DFT results

We ran optPBE-vdW on HfW2S6 (hafnium tungsten sulfide) (P-31m) (remark: without LO-TO splitting) and found that its ω_max(Γ) is 357 cm⁻¹.
We ran r2SCAN+D3(BJ) on CsNbI6 (cesium niobium iodide) (R-3m) (remark: without LO-TO splitting) and found that its ω_max(Γ) is 182 cm⁻¹.
When ZnAu2Al intermetallic (Cm) is calculated with PBEsol (remark: without LO-TO splitting), the ω_max(Γ) is 265 cm⁻¹.
We ran r²SCAN on Sc3In3Ga2N8 (scandium indium gallium nitride) (P2/m) ((010)-plane biaxial strain: -2.4%) (remark: without LO-TO splitting) and found that its ω_max(Γ) is 679 cm⁻¹.
We ran PET-OMAD-S+D3(BJ) (machine-learned potential) on Be1 S2 Se1 Zn2 (I-4m2) (remark: without LO-TO splitting) and found that its ω_max(Γ) is 559 cm⁻¹.
We ran HSE06 on C1 Si3 (P-3m1) (remark: without LO-TO splitting) and found that its ω_max(Γ) is 781 cm⁻¹.
When Cs3RbCu2P2 (Pm) (-2.4% biaxial strain in the (100) plane) is calculated with r²SCAN (remark: without LO-TO splitting), the ω_max(Γ) is 341 cm⁻¹.
We ran HSE06+D3(BJ) on Br1 I1 (P21/c) (with the lattice vectors of ICl) (remark: without LO-TO splitting) and found that its ω_max(Γ) is 248 cm⁻¹.
We ran PBEsol on MgCd2Zn2Se5 (Imm2) (remark: without LO-TO splitting) and found that its ω_max(Γ) is 316 cm⁻¹.
We ran PBEsol on Li3NbO4 (lithium niobium oxide) (I4/mmm) (pressurized to 3 GPa) (remark: without LO-TO splitting) and found that its ω_max(Γ) is 691 cm⁻¹.
We ran PBEsol on Sr2Li2CoO2S2 (I4/mmm) (+1.5% uniaxial strain along [001]) (remark: without LO-TO splitting) and found that its ω_max(Γ) is 576 cm⁻¹.
We ran PBEsol on Be3 Cd1 Se1 Te3 (Amm2) (remark: without LO-TO splitting) and found that its ω_max(Γ) is 507 cm⁻¹.
When Al1 Ga3 N3 P1 (Pm) is calculated with PBEsol (remark: without LO-TO splitting), the ω_max(Γ) is 626 cm⁻¹.
When Hg2 I2 Sb1 (P-1) is calculated with PET-OMat-S+D3(BJ) (machine-learned potential) (remark: without LO-TO splitting), the ω_max(Γ) is 171 cm⁻¹.
We ran PET-OMat-S (machine-learned potential) on Zr4PdLi intermetallic (P4/mmm) (remark: without LO-TO splitting) and found that its ω_max(Γ) is 351 cm⁻¹.
When Li2CaThTe4 (P2/m) is calculated with r²SCAN (remark: without LO-TO splitting), the ω_max(Γ) is 228 cm⁻¹.
We ran EAM (force field) on TiNiCu intermetallic (I4mm) (remark: doubtful: it relaxed to a cell whose proportions differ from the given one's by over 8%; without LO-TO splitting) and found that its ω_max(Γ) is 271 cm⁻¹.
We ran PET-MAD-S 1.6 (machine-learned potential) on AgCdIrH6 (silver cadmium iridium hydride) (F-43m) (with the lattice vectors of NaCdIrH6) (remark: without LO-TO splitting) and found that its ω_max(Γ) is 2110 cm⁻¹.
When NiCu3Ag2 intermetallic (P-3m1) (+1% uniaxial deformation along [0001]) is calculated with r²SCAN (remark: without LO-TO splitting), the ω_max(Γ) is 263 cm⁻¹.
We ran HSE06 on GeSi5C2 (Amm2) (at 4.5 GPa) (remark: without LO-TO splitting) and found that its ω_max(Γ) is 675 cm⁻¹.
We ran HSE06 on layered LiMoO2 (R-3m) (pressurized to 6 GPa) (remark: without LO-TO splitting) and found that its ω_max(Γ) is 700 cm⁻¹.
We ran r²SCAN on L10 AuCu ([001] axis strained by -2.4%, remaining dimensions unchanged) (remark: without LO-TO splitting) and found that its ω_max(Γ) is 206 cm⁻¹.
We ran PET-MAD-S 1.6+D3(BJ) (machine-learned potential) on 2H-WS2 (P63/mmc) (shear strain of +4.5% between the [0001] and [1-100] directions) (remark: without LO-TO splitting) and found that its ω_max(Γ) is 424 cm⁻¹. When WS2 (P63/mmc) is measured, the highest zone-centre phonon is 438 cm⁻¹ (at 300 K, by infrared reflectance, on a pressed pellet).
We ran r2SCAN+rVV10 on Hf2 Se4 Te2 Zr1 (P3m1) (pressurized to 2 GPa) (remark: without LO-TO splitting) and found that its ω_max(Γ) is 258 cm⁻¹.